Calculated properties

tetragonal PbSnO3 [P4mm] | GGA-PBEsol (remark: without LO-TO splitting) | highest zone-center phonon: 645 cm-1
hexagonal-diamond Ge, +3% shear deformation between [1-100] and [0001] | r²SCAN (remark: without LO-TO splitting) | highest zone-center phonon: 299 cm-1 [experiment: unstrained Ge (4-layer polytype, P63/mmc): highest zone-centre phonon = 299 cm⁻¹ (powder, Raman)]
rhombohedral GeTe, +1.6% biaxial (11-20) strain at constant perpendicular cell length | GGA-PBEsol (remark: without LO-TO splitting) | highest zone-center phonon: 129 cm-1 [experiment: unstrained GeTe (rhombohedral ferroelectric, R3m): highest zone-centre phonon = 127 cm⁻¹ (Raman scattering)]
rhombohedral ordered InTe0.5Se0.5 [R3m] | DFT-LDA (remark: without LO-TO splitting) | highest zone-center phonon: 220 cm-1
tetragonal ordered Si0.5Ge0.5O2 [I41md] | rigid-ion Morse (force field) (remark: without LO-TO splitting) | highest zone-center phonon: 1023 cm-1
rhombohedral Ga3LuO6 [R3] | SevenNet-l3i5 (machine-learned potential) (remark: without LO-TO splitting) | highest zone-center phonon: 626 cm-1
rhombohedral PbCO3 [R3m] | MACE-MPA-0 (machine-learned potential) (remark: without LO-TO splitting) | highest zone-center phonon: 1336 cm-1 [experiment: PbCO3 (Pnma): highest zone-centre phonon = 1477 cm⁻¹ (298 K, Raman spectroscopy)]
monoclinic ordered TiSi0.5Ge0.5 [C2/m], +2.4% biaxial strain parallel to (001) | GGA-PBE (remark: without LO-TO splitting) | highest zone-center phonon: 363 cm-1